DFT results

compound & symmetry & system & functional & remark & result & measured \\
\hline
Ge2O6TiZr & I4mm & P = 5 GPa & GGA-PBEsol & - & change in volume -6.141 % & - \\
titanium oxide TiO & P-6m2 & - & revPBE & doubtful & density of states within about 0.2 eV of the Fermi level 0.031 states/eV per atom & - \\
barium strontium tin oxide BaSr2Sn3O6 & C2 & -3.6% (001) biaxial strain, out-of-plane dimension fixed & HSE03 & - & computed band gap 0.35 eV & - \\
ruthenium oxide RuO2 & P42/mnm & (001) in-plane biaxial strain of +1.2% & MACE-MPA-0 (machine-learned potential) & - & volume 11.1 Å³/atom & unstrained RuO2 (P42/mnm): volume 10.45 Å³/atom (diffraction) \\
indium gallium antimonide In2GaSb3 & P3m1 & - & PET-MAD-S 1.6 (machine-learned potential) & without LO-TO splitting & top optical phonon 205 cm-1 & - \\
strontium hafnium oxide Sr2HfO4 & I4/mmm & P = 6 GPa & SevenNet-0 (machine-learned potential) & - & volume 14.9 Å³/atom & - \\
lead hafnium ruthenium oxide Pb2HfRuO6 & P4/mmm & - & GGA-PBE & doubtful & spin polarisation near the Fermi level -46.13 % & - \\
O4SiTi & P-421m & - & GGA-PBE & - & hole mass (harmonic mean over directions) 1.936 m_e & - \\